Computed values

Calculations on orthorhombic GaAl2PAs2(010) surface [Imm2] (6.0 Å film) with GGA-PBE yield a VBM depth below vacuum of 5.4 eV.

Calculations on the (001) surface of TiAu2 [I4/mmm] (4.2 Å film) with GGA-PBEsol yield an average distance from each atom to its closest neighbor of 2.794 angstrom, a z_max − z_min of the slab's atomic positions of 2.815 angstrom and a separation of the closest pair of atoms of 2.794 angstrom.

With HSE, we obtain for monoclinic InGa2Al2As5(010) surface [Cm] (6.2 Å film) a calculated E_gap of 1.0 eV.

Calculations on rhombohedral SnSi6C7 [R3m] with GFN1-xTB (tight binding) yield a calculated widest gap in the density of states around EF of 1.940 eV and a calculated gap between the highest occupied and lowest unoccupied levels of 1.940 eV.

With RPBE, we obtain for Sn_Bi in rhombohedral Li2NbBiO6 [R-3] (1 in 4) (remark: doubtful: the moment doesn't fit the electron count, so bands are partly filled on this k-mesh) a total spin moment ms of the cell of 0.862 Bohr magnetons and a maximum spin magnetic moment on a single atom of 0.065 Bohr magnetons.

With r²SCAN+rVV10, we obtain for monoclinic TaSnS2Se2 [Pm] (remark: doubtful: it includes the strain energy of another functional's geometry) a formation energy per atom of -0.8 eV per atom.

Calculations on a neutral H interstitial in CrF3 [R-3c] (32-atom cell) with GGA-PBEsol yield a maximum change in position of a host atom of 0.280 angstrom.

Calculations on monoclinic Hf2TaC3(100) surface [C2/m] (6.8 Å film) with GGA-PBE (remark: doubtful: the k-mesh, or the interpolation on it, may be too coarse) yield a density of states within about 0.2 eV of the Fermi energy of 0.242 states/eV per atom.

With HSE06@PBE, we obtain for trigonal Al2BAs3(11-20) surface [P3m1] (3.8 Å film) a VBM depth below vacuum of 5.9 eV.

With MACE-MPA-0 (machine-learned potential), we obtain for cubic BaFeO3 [Pm-3m] a B0 of 132 GPa. Measurements on it find a bulk modulus of 120 GPa (powder X-ray diffraction in a diamond-anvil cell to 50 GPa).

Calculations on MgCd2O3 [P-3m1] with GGA-PBE yield a cell length a of 3.242 angstrom, a lattice parameter c of 8.112 angstrom, a mass per unit volume of 6.681 g/cm3, an average distance from each atom to its closest neighbor of 2.276 angstrom and a separation of the closest pair of atoms of 2.191 angstrom.

With r²SCAN, we obtain for InSb(110) surface (4.6 Å film) a surface formation energy of 0.4 J/m².